Simulation summary

KRb3CdP2 [R3m] by GGA-PBEsol => mean atomic volume 38 Å³/atom
Ba5 S1 Se3 Te1 [Cm, #8] by PET-OMAD-S (machine-learned potential) => mean atomic volume 36 Å³/atom
Np2NSb [R-3m] by GGA-PBEsol => mean atomic volume 19 Å³/atom
Ba1 Ir1 O1 S1 [P2<sub>1</sub>/m, #11] by vdW-DF-cx => mean atomic volume 20 Å³/atom
Pt1 S6 Sn1 V1 [Cm, #8] by rVV10 => mean atomic volume 20 Å³/atom
As1 In8 N4 P2 Sb1 [Cm, #8] by PET-OMAD-S (machine-learned potential) => mean atomic volume 21 Å³/atom
Mn2 Pb1 Sc2 Si1 [Imma, #74] by HSE => mean atomic volume 20 Å³/atom
Bi1 Cs1 N1 [C2/m, #12] by GGA-PBEsol => mean atomic volume 36 Å³/atom
VRh2Ga [I4/mmm] by r²SCAN => mean atomic volume 14 Å³/atom
ordered Hf<sub>0.5</sub>Zr<sub>0.5</sub>W<sub>2</sub> [F-43m, #216] by MACE-MPA-0 (machine-learned potential) => mean atomic volume 19 Å³/atom
In2GeS [I-42d] by PET-OMAD-S (machine-learned potential) => mean atomic volume 28 Å³/atom
L12 TiPd<sub>3</sub> by MACE-MPA-0 (machine-learned potential) => mean atomic volume 15 Å³/atom; vs measured: volume = 13.94 Å³/atom (diffraction)
Ni1 Rh1 Si4 [C2/m, #12] by r²SCAN => mean atomic volume 14 Å³/atom
Mg1 Se3 Zn2 [P3m1, #156] by PET-MAD-S 1.6 (machine-learned potential) => mean atomic volume 24 Å³/atom
N1 P4 Sc4 Ta1 [Immm, #71] by vdW-DF2 => mean atomic volume 18 Å³/atom
KAt [Fm-3m] by GGA-PBEsol => mean atomic volume 46 Å³/atom